Simulation summary

## Ta5NbTe6 [P-62m]
DFT-r2SCAN results
atomic volume: 21.4 A^3/atom

## AlB2-type BaGa2 [P6/mmm]
r²SCAN+D3(BJ) results
atomic volume: 28.3 A^3/atom

## Pd3Zn [Pm-3m], biaxial ε_∥ = -1.5%, (001) plane
r²SCAN-L results
atomic volume: 14.8 A^3/atom

## Ba2In3Sn [Cm]
r²SCAN+SOC results
atomic volume: 33.3 A^3/atom

## NaKTa2S4 [P-3m1]
DFT-r2SCAN results
atomic volume: 18.8 A^3/atom

## NbPtCu4 [F-43m]
AM05 results
atomic volume: 12.6 A^3/atom

## SrMgGa4 [P6/mmm]
DFT-HSE06 results
atomic volume: 21.5 A^3/atom

## MoNi [Pmma]
optB88-vdW results
atomic volume: 13.1 A^3/atom

## Ge6SiC [P3m1], biaxial ε_∥ = -0.75%, (0001) plane
DFT-r2SCAN results
atomic volume: 19.5 A^3/atom

## Ti3CuAl2 [P3m1]
PET-OMAD-S (machine-learned potential) results
atomic volume: 15.5 A^3/atom

## AlB3N4 [P-43m]
TM results
atomic volume: 7.0 A^3/atom

## cristobalite-type germania [P4_12_12], biaxial ε_∥ = -1%, (100) plane
rev-vdW-DF2 results
atomic volume: 14.4 A^3/atom
lab value: unstrained GeO2 (P42/mnm): volume 9.22 Å³/atom (diffraction)

## CuMgBi [C2/m]
DFT-PBEsol results
atomic volume: 23.0 A^3/atom

## SiGeO4 [Cm]
MACE-MPA-0+D3(BJ) (machine-learned potential) results
atomic volume: 16.4 A^3/atom

## YTi3Al8 [R3m]
DFT-HSE06 results
atomic volume: 16.9 A^3/atom

## Au4Ag3 [I4/mmm]
EAM (force field) results
atomic volume: 16.9 A^3/atom

## FeIrRh3 [Cm]
DFT-PBEsol results
remark: not the ground state
atomic volume: 13.2 A^3/atom

## TlPbTeI [R3m]
PET-OMAD-S (machine-learned potential) results
atomic volume: 37.0 A^3/atom

## ZnCdHg2SeTe3 [Pmm2]
DFT-PBEsol results
atomic volume: 31.1 A^3/atom

## WC-type niobium mononitride [P-6m2], under 5 GPa
DFT-r2SCAN results
atomic volume: 10.7 A^3/atom
lab value: NbN (P-6m2) at ambient pressure: volume 10.44 Å³/atom (diffraction)

## Co6In2CN [Fm-3m]
DFT-r2SCAN results
atomic volume: 11.3 A^3/atom

## CuInGa4Se8 [P-42m]
r²SCAN+rVV10 results
atomic volume: 24.1 A^3/atom

## Sc2Rh6B [Fm-3m]
r²SCAN+D3(BJ) results
atomic volume: 13.8 A^3/atom

## Sr2PtO4 [Cmmm]
MACE-MPA-0 (machine-learned potential) results
atomic volume: 17.0 A^3/atom

## CdIrNiPb [F-43m]
DFT-HSE06 results
atomic volume: 16.7 A^3/atom

## VMo2 [I4/mmm]
DFT-r2SCAN results
atomic volume: 14.8 A^3/atom

## MoPd2Ir [Cmcm]
DFT (LDA) results
atomic volume: 14.2 A^3/atom

## CsH2N [Cm], biaxial ε_∥ = +1%, (100) plane
vdW-DF2 results
atomic volume: 20.1 A^3/atom

## NbRh [Cmmm]
TM results
atomic volume: 15.6 A^3/atom
lab value: NbRh (P4/mmm): volume 15.38 Å³/atom (diffraction)

## TiAgCo4 [F-43m]
MACE-MPA-0 (machine-learned potential) results
atomic volume: 12.7 A^3/atom

## HgZn4S5 [I-4m2]
AM05 results
atomic volume: 20.5 A^3/atom

## Rb2Ga2SeTe3 [C2]
DFT-HSE06 results
atomic volume: 36.7 A^3/atom